Calculated properties

derived from a Pourbaix diagram (r²SCAN+U, with tabulated energies of ions and oxides) run on cubic MgNi3O4 (No. 221) finished: largest driving force per Ni atom to decompose in water at pH 14 from 0.6 to 1.5 V = 0.45 eV